First-principles data

At the DFT (PBEsol) level, RuFe2Ni (space group P4/mmm) (+3% uniaxial strain along [001]) shows a volume of 11.6 Å^3/atom.
At the r2SCAN meta-GGA level, monoclinic Sc2O3 (space group C2/m, monoclinic) (at 4 GPa) shows a volume of 11.8 Å^3/atom. In experiments on Sc2O3 (Ia-3) at ambient pressure, the volume is 11.80 Å³/atom (diffraction).
At the MACE-MPA-0 (machine-learned potential) level, tetragonal AlVAs2Br2 (space group I-4m2, tetragonal) ((001) plane strained biaxially by +2%) shows a volume of 23.8 Å^3/atom.
According to r2SCAN meta-GGA, rhombohedral ordered Cd0.2Zn0.8S (space group R3m, rhombohedral) has a volume of 20.7 Å^3/atom.
According to SevenNet-l3i5 (machine-learned potential), rock-salt InP (space group Fm-3m) has a volume of 21.3 Å^3/atom. Measurements on InP (F-43m) find a volume of 25.03 Å³/atom (diffraction).
At the DFT (PBE) level, tetragonal Cs2AgSbCl6 (space group P4/mmm, tetragonal) (at 6 GPa) shows a volume of 27.3 Å^3/atom. As measured, Cs2AgSbCl6 (Fm-3m) at ambient pressure has a volume of 30.32 Å³/atom (213 K, diffraction).
At the rev-vdW-DF2 level, fluorite-type LaH2 (space group Fm-3m) shows a volume of 15.0 Å^3/atom. As measured, it has a volume of 15.17 Å³/atom (diffraction).
According to DFT (PBEsol), monoclinic Co3Pd (space group C2/m, monoclinic) ((001) plane strained biaxially by -0.75%) has a volume of 11.4 Å^3/atom.
At the DFT (PBE) level, CrZnTe2 (space group R-3m) (remark: not the ground state) shows a volume of 24.2 Å^3/atom.
At the PET-OMAD-S (machine-learned potential) level, orthorhombic Ba2LaNbO6 (space group Amm2, orthorhombic) (at 7.5 GPa) shows a volume of 15.9 Å^3/atom. Experimentally, Ba2LaNbO6 (C2/m) at ambient pressure has a volume of 16.10 Å³/atom (diffraction).
At the PET-OMat-S (machine-learned potential) level, TaSi3C4 (space group P3m1) shows a volume of 11.4 Å^3/atom.
At the rVV10 level, cubic GeSe2 (space group Pa-3, cubic) shows a volume of 26.3 Å^3/atom.